Calculated properties

HSE06 run on Ga3NBi2 (P4/mmm) finished: theoretical band gap = 0.00 eV
evGW0@r²SCAN run on Hf3S5Se (R3) finished: theoretical band gap = 2.04 eV; vs measured: Hf3S5Se (alloy, P-3m1): band gap 1.73 eV (300 K, optical absorption edge)
MS-PBEl run on tetragonal MoCo4Al5 (P4/mmm), (100) plane strained biaxially by -1% finished: theoretical band gap = 0.00 eV
PBE0 run on Sr2FeCuO4 (C2/m), at 1.5 GPa finished: theoretical band gap = 3.27 eV
LDA run on rhombohedral AgSn2Sb (R-3m), (0001) plane strained biaxially by -0.5% finished: theoretical band gap = 0.00 eV
N12 run on tetragonal CuSn3O4 (P4mm) finished: theoretical band gap = 0.00 eV
HSE06 run on rhombohedral Hg4PbTe5 (R-3m) finished: theoretical band gap = 0.00 eV
OFR2 run on orthorhombic Sc2PbSb (Cmcm) finished: theoretical band gap = 0.00 eV
HSE06 run on orthorhombic ordered In0.875Al0.125Sb (Pmm2) finished: theoretical band gap = 0.00 eV
GW (G0W0 from PBEsol) run on monoclinic In4SiS4 (Cc), under uniaxial strain of -1% in the [010] direction finished: theoretical band gap = 0.85 eV
PBEsol run on Sc4CSeS (Imma) finished: theoretical band gap = 0.00 eV
MS2 run on α-AgGaO2 (R-3m) finished: theoretical band gap = 0.65 eV; vs measured: band gap 2.5 eV (3-layer polytype, powder, diffuse reflectance)
r²SCAN run on monoclinic ordered Ta0.3Nb0.7 (C2/m), +1% (010) biaxial strain, out-of-plane dimension fixed finished: theoretical band gap = 0.00 eV
HSE06 run on rhombohedral Ta4Co7Ag (R-3m), under uniaxial strain of -2% in the [1-100] direction finished: theoretical band gap = 0.00 eV
PBEsol+DMFT run on hexagonal Hf6VSb2 (P-62m), applied [1-100]–[0001] shear of +5.4% finished: theoretical band gap = 0.00 eV
HSE06 run on cubic Mn2CoGe (F-43m), P = 4 GPa finished: theoretical band gap = 0.00 eV
WC run on orthorhombic HfGe (Immm) finished: theoretical band gap = 0.00 eV; vs measured: HfGe (Pnma): band gap 0 eV (metallic, no gap)
r²SCAN run on CdCu2O3 (Pmmn) finished: theoretical band gap = 0.00 eV
HSE06+D3(BJ) run on FeNiTe (P-3m1) finished: theoretical band gap = 0.00 eV
r²SCANh run on triclinic C10H8Br2Cl2N2Pt (P-1), P = 2 GPa finished: theoretical band gap = 2.82 eV
PBEsol+DMFT run on infinite-layer CaCuO2, applied [001]–[100] shear of +5.4% finished: theoretical band gap = 0.00 eV; vs measured: unstrained CaCuO2 (P4/mmm): band gap 1.5 eV
evGW0@r²SCAN run on trigonal CdHgZn4Se6 (P3m1) finished: theoretical band gap = 1.23 eV
HSE06+D3(BJ) run on triclinic C8H6N2O2Te4 (P-1), (010) plane strained biaxially by +2% finished: theoretical band gap = 0.18 eV
HSE06 run on cubic Cu6SnTeS8 (F-43m) finished: theoretical band gap = 0.00 eV
LDA run on triclinic C18H10Cl2O2S2 (P-1), P = 2 GPa finished: theoretical band gap = 1.16 eV; vs measured: C18H10Cl2O2S2 (P-1) at ambient pressure: optical gap 2.08 eV (295 K, optical spectroscopy)
r²SCAN run on orthorhombic Lu4PdPtN4 (Cmmm) finished: theoretical band gap = 0.00 eV
HISS run on Ga4Al4Se7S (P3m1), +4.5% biaxial strain in the (0001) plane, other dimensions held finished: theoretical band gap = 1.37 eV
LDA run on triclinic C32H34N2O2S2 (P-1), P = 4.5 GPa finished: theoretical band gap = 0.68 eV
HSE06 run on MgCdGe2As4 (P1) finished: theoretical band gap = 0.99 eV
HSE06+D3(BJ) run on orthorhombic ordered Ta3Te1.5S0.5 (Amm2) finished: theoretical band gap = 0.00 eV
HSE06 run on tetragonal ordered Mg0.5Zn0.5S (P-4m2) finished: theoretical band gap = 3.79 eV
r²SCAN run on WCo2Al3 (P4/mmm) finished: theoretical band gap = 0.00 eV